{"compound": "alpha-BeH₂", "space_group": "Ibam", "method": "r2SCAN+D3", "volume per atom [Å^3/atom]": 7.5, "expt.": "volume = 8.09 Å³/atom (diffraction)"}
{"compound": "cubic iridium arsenide IrAs₃", "space_group": "Im-3", "method": "DFT-PBEsol", "volume per atom [Å^3/atom]": 19.1, "expt.": "volume = 18.97 Å³/atom (diffraction)"}
{"compound": "hexagonal Sc-Pb compound Sc₅Pb₃", "space_group": "P6₃/mcm", "method": "LAK", "volume per atom [Å^3/atom]": 25.2, "expt.": "volume = 23.90 Å³/atom (diffraction)"}
{"compound": "MgCr2O4", "space_group": "Cmcm", "method": "LAK", "volume per atom [Å^3/atom]": 9.6, "expt.": "MgCr2O4 (Fd-3m): volume = 10.32 Å³/atom (293 K, diffraction)"}
{"compound": "CeRhAs", "space_group": "Pnma", "method": "OFR2", "volume per atom [Å^3/atom]": 19.7, "expt.": "volume = 19.92 Å³/atom (diffraction)"}
{"compound": "CsCl-type GaRh", "method": "DFT-PBEsol", "volume per atom [Å^3/atom]": 13.4, "expt.": "volume = 13.55 Å³/atom (diffraction)"}
{"compound": "orthorhombic PdSe₂", "method": "B3LYP", "remark": "it relaxed far from the starting structure", "volume per atom [Å^3/atom]": 40.7, "expt.": "volume = 21.20 Å³/atom (diffraction)"}
{"compound": "orthorhombic cesium thulium zinc telluride CsTmZnTe₃", "space_group": "Cmcm", "method": "r2SCAN+D4", "volume per atom [Å^3/atom]": 35.5, "expt.": "volume = 34.86 Å³/atom (153 K, diffraction)"}
{"compound": "cubic Ho-Ir compound HoIr", "space_group": "Pm-3m", "method": "rev-vdW-DF2", "volume per atom [Å^3/atom]": 19.4, "expt.": "volume = 19.36 Å³/atom (diffraction)"}
{"compound": "cubic O₂Zr", "method": "DFT-PBE", "volume per atom [Å^3/atom]": 11.2, "expt.": "volume = 11.34 Å³/atom (diffraction)"}
{"compound": "Cu3N", "space_group": "Pm-3m", "method": "OFR2", "volume per atom [Å^3/atom]": 13.4, "expt.": "volume = 13.87 Å³/atom (diffraction)"}
{"compound": "monoclinic TlGaSe2", "space_group": "C2/c", "method": "r2SCAN+D4", "volume per atom [Å^3/atom]": 29.4, "expt.": "volume = 28.00 Å³/atom (diffraction)"}
{"compound": "cubic La-In compound LaIn₃", "space_group": "Pm-3m", "method": "DFT-HSE06", "volume per atom [Å^3/atom]": 27.1}
{"compound": "B2 NiAl", "space_group": "Pm-3m", "method": "r2SCAN-L", "volume per atom [Å^3/atom]": 11.8, "expt.": "volume = 11.96 Å³/atom (diffraction)"}
{"compound": "delafossite CoPdO2", "space_group": "R-3m", "method": "vdW-DF-cx", "volume per atom [Å^3/atom]": 10.2}
{"compound": "orthorhombic Y-Ni-Al compound YNiAl₂", "space_group": "Cmcm", "method": "vdW-DF-cx", "volume per atom [Å^3/atom]": 17.5}